Within PBEsol, Y2RhZn (P4/mmm) (-3% biaxial strain in the (001) plane) (remark: doubtful) is found to have a mean Fermi speed of 3.448 10⁵ m/s. Within AM05, HfTiN2 (P-6m2) (remark: doubtful) is found to have a mean Fermi speed of 4.655 10⁵ m/s. Within optB88-vdW, NZr (P6_3/mmc, #194) (remark: doubtful) is found to have a mean Fermi speed of 5.573 10⁵ m/s. Within PBEsol, GaSb2Tl (P4/mmm, #123) (remark: doubtful) is found to have a mean Fermi speed of 9.077 10⁵ m/s. Within LDA, Se2Ti (P-3m1, #164) (at the lattice parameters of HfSe2) is found to have a mean Fermi speed of 2.875 10⁵ m/s, an arithmetic mean of the Voigt and Reuss shear moduli of 18.16 GPa, a Hill-averaged Young's modulus of 41.39 GPa, an elastic stiffness constant C11 of 85.95 GPa, an elastic stiffness constant C12 of 11.64 GPa and an elastic stiffness constant C13 of 2.63 GPa. Measurements on unstrained Se2Ti (P-3m1) find a C11 of 120 GPa and a C12 of 42 GPa. CdFeOS (R3m, #160) (ε_[0001] = -0.5%, uniaxial) was studied in PBEsol, where its mean Fermi speed equals 1.857 10⁵ m/s, its spin polarisation near the Fermi level equals -55.18 %, its highest spin moment of any atom equals 3.273 μB, its ΔE vs. the undeformed cell equals 0.027 meV/atom and its uniaxial stress (+ tensile, − compressive) equals -0.326 GPa. Within PBE, AlCoTi2 (R3m, #160) (at the lattice parameters of CoCu2Al) is found to have a mean Fermi speed of 2.156 10⁵ m/s, a spin polarisation near the Fermi level of -6.52 %, a highest spin moment of any atom of 0.182 μB, an isotropically averaged Drude plasma energy of 3.353 eV, an ab-plane unscreened plasma frequency of 3.786 eV and a Drude plasma energy ħω_p along the c axis of 2.248 eV. Within r2SCAN, B2 CoFe (remark: doubtful) is found to have a mean Fermi speed of 6.189 10⁵ m/s. L12 Ag3In was studied in LAK, where its mean Fermi speed equals 12.23 10⁵ m/s, its arithmetic mean of the Voigt and Reuss shear moduli equals 20.12 GPa, its Hill-averaged Young's modulus equals 54.55 GPa, its elastic stiffness constant C11 equals 79.39 GPa, its elastic stiffness constant C12 equals 54.88 GPa and its elastic stiffness constant C44 equals 28.05 GPa. As measured, Ag3In (alloy, P63/mmc) has a Young's modulus of 82.3 GPa (303 K, nanoindentation). Within revPBE, EuSSeTl (R3m, #160) is found to have a mean Fermi speed of 1.723 10⁵ m/s and a highest spin moment of any atom of 6.436 μB. cubic O3Re (uniaxial ε_[001] = +2%, ε⊥ = 0) was studied in PBEsol, where its mean Fermi speed equals 8.420 10⁵ m/s, its ΔE vs. the undeformed cell equals 9.768 meV/atom and its uniaxial stress (+ tensile, − compressive) equals 11.84 GPa. Al3Ni (R-3m, #166) was studied in PBE, where its mean Fermi speed equals 7.009 10⁵ m/s, its isotropically averaged Drude plasma energy equals 6.156 eV, its ab-plane unscreened plasma frequency equals 6.548 eV, its Drude plasma energy ħω_p along the c axis equals 5.285 eV, its direction-averaged ρλ equals 11.64 10⁻¹⁶ Ω m² and its in-plane ρλ product equals 10.79 10⁻¹⁶ Ω m². Co2FeNi (P4/mmm, #123) was studied in r2SCAN (remark: doubtful), where its mean Fermi speed equals 3.850 10⁵ m/s. L11 NiCu (R-3m) was studied in PBE, where its mean Fermi speed equals 3.422 10⁵ m/s, its highest spin moment of any atom equals 0.216 μB and its structural energy difference relative to the P4/mmm form equals -35.95 meV/atom. CoNiW2 (P4/mmm, #123) was studied in PBE (remark: not the ground state; doubtful), where its mean Fermi speed equals 2.815 10⁵ m/s. Within r2SCAN, NTa (P6_3/mmc, #194) (at the lattice parameters of ZrN) (remark: doubtful) is found to have a mean Fermi speed of 4.888 10⁵ m/s. Within LDA, CoMnNiPt (Pmmm, #47) (remark: doubtful) is found to have a mean Fermi speed of 2.443 10⁵ m/s. Within vdW-DF, α-Co (P6_3/mmc, #194) (remark: doubtful) is found to have a mean Fermi speed of 3.216 10⁵ m/s. L21 Co2SnTi was studied in PBE, where its mean Fermi speed equals 3.192 10⁵ m/s and its highest spin moment of any atom equals 1.101 μB. In the lab, it shows an ordered moment of 1.03 μB (for Co, Moment per Co). HfN (P63/mmc) (at 5 GPa) was studied in PBE (remark: doubtful), where its mean Fermi speed equals 5.111 10⁵ m/s. Within PBEsol, L12 Cu3Ag (Pm-3m) (-1% biaxial strain in the (001) plane) (remark: doubtful) is found to have a mean Fermi speed of 8.519 10⁵ m/s. WC-type VN (P-6m2) was studied in PBE, where its mean Fermi speed equals 2.422 10⁵ m/s. Within AM05, AgAl2Ni (P-6m2, #187) is found to have a mean Fermi speed of 7.091 10⁵ m/s. Within PBE, AgIn (P3m1) (+1.6% uniaxial strain along [0001], other dimensions held) is found to have a mean Fermi speed of 9.169 10⁵ m/s. L12 Pd3Ti was studied in PBE, where its mean Fermi speed equals 2.373 10⁵ m/s, its isotropically averaged Drude plasma energy equals 2.554 eV and its direction-averaged ρλ equals 32.08 10⁻¹⁶ Ω m². Within PBEsol, PbSn (Pm-3m, #221) (remark: doubtful) is found to have a mean Fermi speed of 11.86 10⁵ m/s and a structural energy difference relative to the P4/mmm form of -96.60 meV/atom. Within r2SCAN, C2MoSi (P3m1, #156) (+1% biaxial strain parallel to (10-10)) is found to have a mean Fermi speed of 3.673 10⁵ m/s, a ΔE vs. the undeformed cell of 3.289 meV/atom and an average in-plane normal stress (+ tensile, − compressive) of 4.425 GPa. Within LDA, AuLiMgSn (F-43m, #216) (remark: doubtful) is found to have a mean Fermi speed of 7.854 10⁵ m/s. Within PBEsol, Co2RuSi (Fm-3m, #225) is found to have a mean Fermi speed of 2.294 10⁵ m/s, a spin polarisation near the Fermi level of -56.32 % and a highest spin moment of any atom of 1.436 μB. Within PBEsol+D3, GaMg2Tl (F-43m, #216) (remark: doubtful) is found to have a mean Fermi speed of 9.576 10⁵ m/s. Within LDA (VWN), FeTi (Pm-3m, #221) is found to have a mean Fermi speed of 3.889 10⁵ m/s. Within r2SCAN+rVV10, PbSiPAs (R3m) is found to have a mean Fermi speed of 10.46 10⁵ m/s.